Relaxed structures from a DFT study of BP (F-43m) with S on 3.12% of the P sites (1.3×10²¹ cm⁻³); periodic array of neutral dopants, at the undoped r2SCAN lattice

They can include metastable forms, forms that only their symmetry keeps from distorting, and reference structures, such as a clean host or a free molecule. Many lattices were held, and may come from another functional.

A doped cell (32 B, 31 P and 1 S atoms), relaxed in r2SCAN on the undoped crystal's lattice:
64
Lattice="9.0723 0 0 0 9.0723 0 0 0 9.0723" pbc="T T T"
B 9.071 0.002 0
B 2.265 2.274 0.004
B 6.803 2.27 0
B 0.003 4.537 0.004
B 4.534 4.539 0.003
B 2.267 6.806 0.003
B 6.799 6.807 0.004
B 4.536 9.07 0.004
P 1.135 1.125 1.134
P 5.666 1.146 1.134
P 3.4 3.405 1.137
P 7.927 3.407 1.134
P 1.134 5.672 1.136
P 5.668 5.672 1.137
P 3.401 7.939 1.136
P 7.947 7.937 1.134
B 2.27 0.002 2.271
B 0.014 2.285 2.255
B 4.532 2.27 2.272
B 2.266 4.537 2.268
B 6.803 4.541 2.272
B 4.536 6.808 2.268
B 9.071 6.803 2.271
B 6.788 9.059 2.256
P 3.401 1.136 3.406
S 7.937 1.136 3.405
P 1.135 3.407 3.415
P 5.666 3.407 3.396
P 3.401 5.672 3.406
P 7.937 5.672 3.406
P 1.135 7.937 3.395
P 5.666 7.937 3.416
B 4.532 0.002 4.539
B 2.27 2.27 4.539
B 4.536 4.537 4.544
B 9.071 4.541 4.539
B 2.266 6.807 4.544
B 6.803 6.803 4.539
B 6.786 2.287 4.556
B 0.015 9.059 4.555
P 1.136 1.146 5.676
P 5.666 1.126 5.676
P 3.401 3.405 5.675
P 7.947 3.407 5.677
P 1.133 5.673 5.675
P 5.668 5.672 5.675
P 3.4 7.94 5.675
P 7.927 7.937 5.676
B 6.803 0.002 6.81
B 4.536 2.274 6.807
B 9.071 2.27 6.81
B 2.267 4.539 6.808
B 6.799 4.537 6.807
B 0.003 6.807 6.807
B 4.534 6.806 6.808
B 2.266 9.071 6.807
P 3.401 1.136 7.942
P 7.937 1.136 7.941
P 1.133 3.405 7.942
P 5.668 3.405 7.942
P 3.4 5.672 7.942
P 7.937 5.672 7.942
P 1.134 7.939 7.941
P 5.668 7.94 7.942
